## Sc6RuSe2 [P-62m]
SevenNet-0 (machine-learned potential) results
remark: without LO-TO splitting
highest optical phonon frequency at Γ: 228 1/cm

## CaLaMn4Ge4 [P4/mmm]
PET-OMat-S (machine-learned potential) results
remark: without LO-TO splitting
highest optical phonon frequency at Γ: 277 1/cm

## PbSnSe3 [P4/mbm]
MACE-MPA-0 (machine-learned potential) results
remark: without LO-TO splitting
highest optical phonon frequency at Γ: 162 1/cm

## FeGaO4 [P2_1/c]
MACE-MPA-0 (machine-learned potential) results
remark: not the ground state; without LO-TO splitting
highest optical phonon frequency at Γ: 535 1/cm

## In2Al4As5P [P3m1]
PET-MAD-S 1.6 (machine-learned potential) results
remark: without LO-TO splitting
highest optical phonon frequency at Γ: 432 1/cm

## Hf3Sc3CoSb2 [P-62m]
PET-OMat-S (machine-learned potential) results
remark: without LO-TO splitting
highest optical phonon frequency at Γ: 220 1/cm

## Ti4NiAg [P4/mmm]
EAM (force field) results
remark: without LO-TO splitting
highest optical phonon frequency at Γ: 281 1/cm

## Hf2MoTiO8 [C222]
PET-OMat-S (machine-learned potential) results
remark: without LO-TO splitting
highest optical phonon frequency at Γ: 810 1/cm

## LiCa2CuO4 [P4/mmm]
vdW-DF2 results
remark: without LO-TO splitting
highest optical phonon frequency at Γ: 574 1/cm

## AgReO4 [I4_1cd]
r2SCAN+D3(BJ) results
remark: without LO-TO splitting
highest optical phonon frequency at Γ: 984 1/cm
observed: AgReO4 (I41/a): highest zone-centre phonon 943 cm⁻¹ (powder, Raman)

## half-Heusler YNiBi, (001) biaxial strain, ε = -2%
optB88-vdW results
remark: without LO-TO splitting
highest optical phonon frequency at Γ: 188 1/cm

## C14H30Cl2N4O8 [P1], at a pressure of 1 GPa
PET-MAD-S 1.6+D3(BJ) (machine-learned potential) results
remark: without LO-TO splitting
highest optical phonon frequency at Γ: 3467 1/cm

## ordered Sn0.5Si0.5P [I-42d]
PET-OMAD-S (machine-learned potential) results
remark: without LO-TO splitting
highest optical phonon frequency at Γ: 478 1/cm

## CCl2Se4 [Pna21]
PET-OMat-S+D3(BJ) (machine-learned potential) results
remark: without LO-TO splitting
highest optical phonon frequency at Γ: 897 1/cm

## ordered Si0.5Ge0.5 [P-6m2]
Tersoff (force field) results
remark: without LO-TO splitting
highest optical phonon frequency at Γ: 503 1/cm
observed: Si0.5Ge0.5 (diamond-type random alloy, Fd-3m): highest zone-centre phonon 490 cm⁻¹ (film, 300 K, Raman scattering)

## Co3Cu5 [Pmm2]
SevenNet-0 (machine-learned potential) results
remark: without LO-TO splitting
highest optical phonon frequency at Γ: 229 1/cm